| compound | symmetry | case | method | ΔH_f [eV atom⁻¹] | measured |
|---|---|---|---|---|---|
| vacancy-ordered double perovskite Rb2HfCl6 | Fm-3m | - | DFT-r2SCAN | -2.30 | - |
| Ba2YF7 | P-1 | - | DFT-r2SCAN | -4.29 | - |
| monoclinic Cs3RbCd2O4 (cesium rubidium cadmium oxide) | P21 | - | DFT-r2SCAN | -1.23 | - |
| Cs3NiO2(CO3) | P-1 | - | r²SCAN+U | -1.62 | - |
| Tl6PbI10 | P-31c | - | r²SCAN+rVV10 | -0.67 | - |
| orthorhombic C2N2S2 | Fdd2 | - | r²SCAN+D4 | 0.56 | - |
| Cs2MgI4 | P21/m | - | r²SCAN+rVV10 | -1.56 | - |
| rhombohedral Cs9Cr7O24 (cesium chromium oxide) | R3 | - | r²SCAN+U | -2.04 | - |
| Ti3FeOs4 | Im-3m | - | DFT-r2SCAN | -0.54 | - |
| LiLaCdAs2 | P3m1 | - | DFT-r2SCAN | -1.09 | - |
| orthorhombic SrCaY2O5 (strontium calcium yttrium oxide) | Cmcm | - | DFT-r2SCAN | -3.51 | - |
| MnFe6As | I4/mmm | - | DFT-r2SCAN | 0.03 | - |
| monoclinic Rb3Pt2Sc3S10 (rubidium platinum scandium sulfide) | Cm | - | r²SCAN+rVV10 | -1.46 | - |
| orthorhombic LiRhSi (lithium rhodium silicide) | Pnma | NM calculation | DFT-r2SCAN | -0.66 | - |
| orthorhombic CuPtAsS2 | Cmc21 | - | DFT-PBE | -0.39 | - |
| tetragonal TiCrAs (titanium chromium arsenide) | P4/nmm | - | DFT-r2SCAN | -0.65 | - |
| orthorhombic Lu3AlO6 (lutetium aluminum oxide) | Cmc21 | - | DFT-PBE | -3.37 | - |
| monoclinic KSb (potassium antimonide) | P21/c | - | DFT-PBE | -0.45 | formation enthalpy = -83 kJ/mol (298 K, thermochemical tables) |
| Na2LiAl2P3 | C2221 | - | DFT-r2SCAN | -0.66 | - |
| monoclinic LiCuCrF6 (lithium copper chromium fluoride) | C2 | - | r²SCAN+U | -2.67 | - |
| tetragonal CaPt4Ge2 (calcium platinum germanide) | I4/mcm | NM calculation | DFT-r2SCAN | -0.61 | - |
| orthorhombic Na3VOS3 | Cmc21 | - | DFT-r2SCAN | -1.57 | - |
| tetragonal KTi2F7 (potassium titanium fluoride) | P4/m | - | r²SCAN+U | -3.58 | - |
| monoclinic Li2TiS3 (lithium titanium sulfide) | C2/m | - | DFT-r2SCAN | -1.56 | - |